{"compound": "RbSnInBr6", "space_group": "P312, trigonal", "method": "optPBE-vdW", "mean electron effective mass [electron masses]": 0.82}
{"compound": "BaFeRhP2", "space_group": "I-4m2, tetragonal", "method": "HSE", "remark": "without LO-TO splitting", "highest zone-center phonon frequency [cm⁻¹]": 414}
{"compound": "SrSnO3", "space_group": "Cmcm, orthorhombic", "method": "GGA-PBEsol", "mean electronic relative permittivity": 4.372, "long-wavelength refractive index (mean over directions)": 2.091}
{"compound": "Pd5Cu", "space_group": "P-62m", "method": "GGA-PBEsol", "volume [Å³ per atom]": 14.2}
{"compound": "KNO3-III", "system": "-0.5% isotropic strain within the (10-10) plane", "method": "r2SCAN+D3(BJ)", "volume [Å³ per atom]": 14.3, "experiment": "unstrained KNO3 (R3m): volume = 15.53 Å³/atom (298 K, diffraction)"}
{"compound": "MoP", "space_group": "Pnma, orthorhombic", "method": "HSE", "remark": "without LO-TO splitting", "highest zone-center phonon frequency [cm⁻¹]": 428, "experiment": "MoP (P-6m2): highest zone-centre phonon = 409 cm⁻¹ (single crystal, Raman at room temperature)"}
{"compound": "HfV5C3N3", "space_group": "P3m1", "method": "GGA-PBEsol", "density of states within about 0.4 eV of the Fermi level [states/eV per atom]": 0.524, "shear modulus (Hill average) [GPa]": 157.3, "Young's modulus (Hill average) [GPa]": 403.2, "elastic constant C11 [GPa]": 550.6, "elastic constant C12 [GPa]": 168.8, "elastic constant C13 [GPa]": 180.3}
{"compound": "GaAs", "method": "HSE", "calculated band gap [eV]": 1.43, "experiment": "band gap = 1.43 eV (bulk)"}
{"compound": "Mn4HgSTe4", "space_group": "R3m, rhombohedral", "method": "BLYP", "remark": "not the ground state; doubtful: it includes the strain energy of another functional's geometry", "formation energy [eV per atom]": -0.22}
{"compound": "KNaCa2Br6", "space_group": "R3, rhombohedral", "system": "using the KNaSr2Br6 cell parameters", "method": "r2SCAN+D3(BJ)", "calculated smallest direct gap [eV]": 5.015}
{"compound": "TaV3Pt4Al4", "space_group": "P-43m, cubic", "method": "HISS", "calculated band gap [eV]": 1.40}
{"compound": "Zr2PdN", "space_group": "R3m, rhombohedral", "method": "PET-OMAD-S (machine-learned potential)", "volume [Å³ per atom]": 15.2}
{"compound": "Al6PAs4Sb", "space_group": "P3m1", "method": "DFT-LDA", "mean electron effective mass [electron masses]": 0.39}
{"compound": "InBi", "space_group": "P4/nmm, tetragonal", "system": "shear strain of +1.5% between the [100] and [001] directions", "method": "r²SCAN", "remark": "doubtful: it relaxed to a cell whose proportions differ from the given one's by over 8%", "lowest optical phonon at the zone centre (negative if imaginary) [cm⁻¹]": 40.96}
{"compound": "Mg3Sn3S2Se4", "space_group": "P-3m1, trigonal", "method": "PET-OMAD-S (machine-learned potential)", "volume [Å³ per atom]": 22.1}
{"compound": "Ta3NbV2N6", "space_group": "P-6", "method": "GGA-PBEsol", "density of states within about 0.4 eV of the Fermi level [states/eV per atom]": 0.249, "shear modulus (Hill average) [GPa]": 178.7, "Young's modulus (Hill average) [GPa]": 448.1, "elastic constant C11 [GPa]": 525.4, "elastic constant C12 [GPa]": 226.4, "elastic constant C13 [GPa]": 139.2}
{"compound": "KAuS", "space_group": "Pnma", "method": "GGA-PBEsol", "volume [Å³ per atom]": 30.6, "experiment": "KAuS (Cmcm): volume = 26.89 Å³/atom (diffraction)"}
{"compound": "ScAl4P3Se3", "space_group": "Pmm2, orthorhombic", "method": "r2SCAN+D3(BJ)-ATM", "hole mass (harmonic mean over directions) [m_e]": 0.852}
{"compound": "TiMo3", "space_group": "P4/mmm", "method": "r2SCAN+D3(BJ)-ATM", "density of states within about 0.2 eV of the Fermi level [states/eV per atom]": 0.762, "mean Fermi velocity [10⁵ m/s]": 5.691, "Drude plasma energy (mean over directions) [eV]": 7.557, "Drude plasma energy (in the basal plane) [eV]": 7.506, "Drude plasma energy (along c) [eV]": 7.658, "resistivity times mean free path, ρλ (mean over directions) [10⁻¹⁶ Ω m²]": 6.371}
{"compound": "Ga3InP3Sb", "space_group": "Amm2, orthorhombic", "method": "r²SCAN", "mean electron effective mass [electron masses]": 0.10}
{"compound": "LaCu2BiO2Se2", "space_group": "P4mm, tetragonal", "method": "AM05", "shear modulus (Hill average) [GPa]": 33.29, "Young's modulus (Hill average) [GPa]": 88.02, "elastic constant C11 [GPa]": 161.1, "elastic constant C12 [GPa]": 54.39, "elastic constant C13 [GPa]": 58.48}
{"compound": "LuScO3", "space_group": "P21/m, monoclinic", "method": "GGA-PBEsol", "static dielectric constant": 21.5}
{"compound": "SrTl2Sb2", "space_group": "R-3m", "method": "r²SCAN", "formation energy [eV per atom]": -0.43}
{"compound": "LiSr2O6I", "space_group": "R-3, rhombohedral", "method": "r²SCAN", "static dielectric constant": 15.1}
{"compound": "Ga2SSe2", "space_group": "Imm2", "method": "GGA-PBEsol", "volume [Å³ per atom]": 23.5}
{"compound": "TiSn2O6", "space_group": "P-31m, trigonal", "method": "r²SCAN", "formation energy [eV per atom]": -2.20}
{"compound": "CaNiSn", "space_group": "P4/nmm, tetragonal", "method": "DFT-LDA", "density of states within about 0.2 eV of the Fermi level [states/eV per atom]": 0.711}
{"compound": "fluorite-type FeSi2", "system": "+2.4% isotropic strain within the (001) plane", "method": "r²SCAN", "density [g/cm³]": 4.807, "mean distance to the nearest neighbour [Å]": 2.327, "shortest distance from Si to its first shell of neighbours [Å]": 2.327, "longest distance from Si to its first shell of neighbours [Å]": 2.327, "strain normal to the (001) plane [%]": -3.241, "experiment": "unstrained FeSi2 (Cmce): density = 4.94 g/cm³ (298 K, X-ray density)"}
{"compound": "Nb2Co", "space_group": "I4/mcm, tetragonal", "system": "+3% isotropic strain within the (110) plane", "method": "r2SCAN+rVV10", "calculated band gap [eV]": 0.00}
{"compound": "Rb2TiBr4I2", "space_group": "C2/m", "method": "GGA-PBEsol", "volume [Å³ per atom]": 34.3}
{"compound": "Ta2Nb3C2N3", "space_group": "P-6m2", "method": "r2SCAN+D3(BJ)", "density of states within about 0.2 eV of the Fermi level [states/eV per atom]": 0.403}
{"compound": "Hf5Pd", "space_group": "P4/mmm", "method": "vdW-DF3-opt1", "density of states within about 0.2 eV of the Fermi level [states/eV per atom]": 1.000}